Simulation summary

formula & space group & theory & remark & atomic volume [A^3/atom] & observed \\
\hline
Co$_{3}$O$_{6}$Pd$_{2}$Pt & C2/m & DFT-LDA & - & 9.8 & - \\
CGeSi$_{2}$ & R3m & GGA-PBE & - & 16.2 & - \\
MoN$_{2}$Ti$_{3}$ & Imm2 & GGA-PBEsol & - & 12.2 & - \\
CuPt-ordered In$_{0.5}$Ga$_{0.5}$Sb & - & GGA-PBEsol & - & 31.6 & - \\
orthorhombic CaO$_{3}$Zr & Pnma & SevenNet-0 (machine-learned potential) & - & 13.3 & volume 12.87 Å³/atom (diffraction) \\
GeHfO$_{8}$SiSn & I$\bar{4}$m2 & GGA-PBEsol & - & 11.1 & - \\
PtSTe & P3m1 & PBE+D3(BJ) & - & 20.0 & - \\
ordered Hf$_{0.25}$Zr$_{0.75}$O$_{2}$ & P1 & GGA-PBEsol & - & 11.1 & - \\
YScN2 & P4/mmm & GGA-PBE & - & 13.2 & - \\
SeTeZr & P3m1 & PBE+D3(BJ) & - & 26.5 & - \\
In6PSb5 & P-3m1 & PET-OMAD-S (machine-learned potential) & - & 26.2 & - \\
GeHfO$_{4}$ & Cmmm & DFT-LDA & - & 10.7 & GeHfO4 (I41/a): volume 10.34 Å³/atom (diffraction) \\
ordered AlAs$_{0.75}$P$_{0.25}$ & P$\bar{4}$3m & r²SCAN & - & 22.2 & - \\
ordered InSb$_{0.5}$As$_{0.5}$ & P$\bar{4}$m2 & optB88-vdW & - & 33.3 & - \\
Al$_{4}$GaIn$_{2}$N$_{8}$Sc & Cm & DFT-LDA & - & 12.0 & - \\
AgInSn & Cm & GGA-PBE & - & 23.7 & - \\
AlInO$_{3}$ & R3m & GGA-PBEsol & - & 10.9 & - \\
AsMo & P6$_{3}$/mmc & GGA-PBEsol & - & 15.8 & - \\
ordered CuTe$_{0.5}$Se$_{0.5}$ & P$\bar{6}$m2 & SevenNet-0 (machine-learned potential) & - & 18.7 & - \\
Cl$_{2}$Cs$_{2}$F$_{4}$Si & I4/mmm & SevenNet-l3i5 (machine-learned potential) & doubtful: it relaxed to a cell whose proportions differ from the given one's by over 8% & 24.9 & - \\
anatase-type O$_{2}$Sn & - & GGA-PBE & - & 14.2 & O2Sn (P42/mnm): volume 11.91 Å³/atom (diffraction) \\
Sc2AlGa3 & R-3m & GGA-PBEsol & - & 17.0 & - \\
hexagonal La2O3 & P-3m1 & MACE-MPA-0+D3(BJ) (machine-learned potential) & - & 16.1 & La2O3 (Ia-3): volume 18.62 Å³/atom (diffraction) \\
AsPSnZn & Cc & GGA-PBEsol & - & 23.6 & - \\
AlIn$_{2}$N$_{6}$Sc$_{3}$ & Cm & PET-MAD-S 1.6+D3(BJ) (machine-learned potential) & - & 11.1 & - \\
BaSi & Cmcm & GGA-PBEsol & - & 30.4 & volume 30.97 Å³/atom (diffraction) \\
Al$_{2}$Hf$_{3}$NiTi$_{3}$ & Amm2 & DFT-LDA & - & 16.9 & - \\
ordered Zr$_{0.5}$Ti$_{0.5}$Se$_{2}$ & P2/m & DFT-LDA & - & 21.9 & volume 23.13 Å³/atom (diffraction) \\
BaHf$_{2}$O$_{6}$Pb & I$\bar{4}$2m & GGA-PBE & - & 14.5 & - \\
GaN$_{4}$ScY$_{2}$ & Cm & r²SCAN & - & 12.8 & - \\
K$_{2}$O$_{4}$W & C2/m & r²SCAN & - & 18.3 & volume 18.36 Å³/atom (diffraction) \\
Ge4BiSb3Te10 & Pm & PET-OMat-S (machine-learned potential) & - & 32.8 & - \\